| formula | symmetry | case | experimental value | method | remark | result |
|---|---|---|---|---|---|---|
| Ba$_4$Al$_2$Hf$_2$O$_{11}$ | #8 | - | - | r2SCAN meta-GGA | - | magnetic moment per atom 0.0 μB/atom |
| MgPtAu | #62 | - | - | r2SCAN meta-GGA | - | formation enthalpy -0.6 eV/atom |
| Ca$_2$Pt | #225 | - | - | GGA-PBE | - | volume per atom 28 Å^3/atom |
| ZrSi2-type HfSi$_2$ | - | - | - | r2SCAN meta-GGA | - | mean surface energy of the equilibrium morphology 1.58 J/m²; proportion of the equilibrium particle surface occupied by the dominant facet type 29 %; Wulff shape flatness 1.19; equilibrium crystal shape (ECS) elongation 1.01; Wulff shape sphericity Ψ 0.95; formation energy ΔE$_f$ for a 5 nm crystallite -0.359 eV/atom |
| BN: monolayer hexagonal BN with 2 N removed, structure 951b6f | - | - | - | Our DFT code (PBEsol) | - | total energy change from the initial state 1.48 eV |
| Th$_4$Rh$_4$PbSn | #83 | - | - | r2SCAN meta-GGA | - | magnetic moment per atom 0.0 μB/atom |
| cryolite (Na$_3$AlF$_6$) | - | element: Na, temperature: 600, vacancies: 2 | - | PET-MAD, by classical dynamics | an upper limit | log10 of the Na tracer diffusion coefficient (or its upper bound) at 600 K with 2% Na vacancies, from MD with a universal interatomic potential -7.12 cm²/s; log10 partial ionic conductivity of sodium at 600 K with 2% of Na sites unoccupied (MD with a universal ML force field, value or upper bound) -2.18 S/cm |
| CdGa$_2$O$_4$ | #62 | - | CdGa2O4 (Fd-3m): band gap = 3.5 eV (powder, diffuse reflectance) | r2SCAN meta-GGA | - | theoretical min. direct gap 2.29 eV |
| (101) ThRuIn surface | #62 | - | - | r2SCAN meta-GGA | - | E$_{ad}$ (intact CH$_4$, r2SCAN) -0.09 eV; r2SCAN dissociative adsorption energy of CH$_4$ (adjacent fragments) 0.42 eV |
| tetragonal ErNi₂As₂ | I4/mmm | - | - | r2SCAN meta-GGA | - | formation enthalpy -0.8 eV/atom |
| ThSe$_2$ | #62 | - | - | r2SCAN+rVV10 | - | theoretical min. direct gap 0.92 eV |
| ZnP$_2$H$_2$ | #1 | - | - | r2SCAN meta-GGA | - | volumetric mass density 2.86 g/cm^3; energy above the convex hull of competing phases 52 meV/atom; cohesive energy 2.73 eV/atom |
| NbCd$_3$ | #221 | - | - | two-component LDA | - | lifetime of delocalized positrons in the perfect lattice 145 ps |
| Tl2Ge2SiO5 | C2 | - | - | HSE06 hybrid DFT | - | magnetic moment per atom 0.0 μB/atom |
| ScGaS$_3$ | #36 | - | - | r2SCAN+rVV10 | - | volume per atom 22 Å^3/atom |
| hexagonal InGaO$_3$ | #194 | - | - | vdW-DF-cx | - | magnetic moment per atom 0.0 μB/atom |
| 1-µm-thick Ga$_2$AsP layer doped at 1 × 10¹⁵ cm⁻³ | - | - | - | VASP (PBE) | - | BV 35.6 V; tunneling current density at breakdown (log10) -9.01 A/cm²; electron threshold energy for impact ionization 2.55 eV; electron drift velocity at breakdown 0.625 10⁷ cm/s; electric field F at α$_h$ = 10⁴ cm⁻¹ 0.343 MV/cm |
| (100) ZrSeS surface | #12 | - | - | r2SCAN+rVV10 | - | surface formation energy 0.3 J/m² |
| beta-TaON | - | - | - | r2SCAN+rVV10 | - | magnetic moment per atom 0.0 μB/atom |
| ZnIr2Se4 | Fd-3m | interstitial H | - | r2SCAN, against HSE06's band edges | - | defect donor level below the conduction band edge 0.85 eV; acceptor level above the VBM 0.79 eV; ionization energy of the deepest defect level, measured from the nearer band edge 0.79 eV |
| Tb2HfN2S2 | Cmce | - | - | r2SCAN meta-GGA | - | volume per atom 18 Å^3/atom |
| ReO$_3$F | #36 | - | - | r2SCAN+rVV10 | - | theoretical electronic band gap 2.6 eV |
| Sr$_2$(PO$_4$)I | #14 | - | - | r2SCAN meta-GGA | - | formation enthalpy -3.0 eV/atom |
| Ni3RhGa3Ge | R3 | - | - | r2SCAN meta-GGA | - | magnetic moment per atom 0.0 μB/atom |
| Tl$_3$AsS$_3$ | #160 | - | - | r2SCAN+rVV10 | - | theoretical electronic band gap 1.1 eV |
| (010) LiMo$_2$Ni$_6$ surface | #71 | no spin | - | r2SCAN meta-GGA | - | work function Φ 2.4 eV |
| Cu-[Al]-OFF zeolite with 2 Ge | - | - | - | Our DFT code (rVV10) | - | E$_{bind}$(CO) 144 kJ mol⁻¹; E$_{bind}$(N$_2$) 77.4 kJ mol⁻¹; E$_{bind}$(CO$_2$) 44.2 kJ mol⁻¹; maximum free sphere diameter D$_f$ 6.0 Å |
| TiN on 1.8 nm HfO2 and 0.7 nm SiO2, cap plane with 1 Ti, oxygen plane with 3 vacant, contact plane with 4 vacant | - | - | - | GGA-PBEsol | - | interface separation work (W$_{sep}$) 10.1 J/m² |
| CsCl-type AgCd | - | - | - | r2SCAN meta-GGA | - | volumetric mass density 9.78 g/cm^3; energy above the convex hull of competing phases -5 meV/atom; cohesive energy 2.04 eV/atom; N(E$_F$) 0.24 per eV per atom |
| Pt$_7$TeO$_{16}$ | #12 | - | - | r2SCAN meta-GGA | - | volumetric mass density 10.87 g/cm^3; energy above the convex hull of competing phases 54 meV/atom; cohesive energy 4.24 eV/atom; N(E$_F$) 0.21 per eV per atom |
| NaCuTe | #194 | - | - | r2SCAN+rVV10 | - | volumetric mass density 5.10 g/cm^3; energy above the convex hull of competing phases 24 meV/atom; cohesive energy 3.16 eV/atom |
| H in Pd with 1000 ppm vacancies at 100 °C | - | - | - | GGA-PBE | - | activation energy for migration 0.251 eV; trap binding energy (E$_B$) 0.150 eV |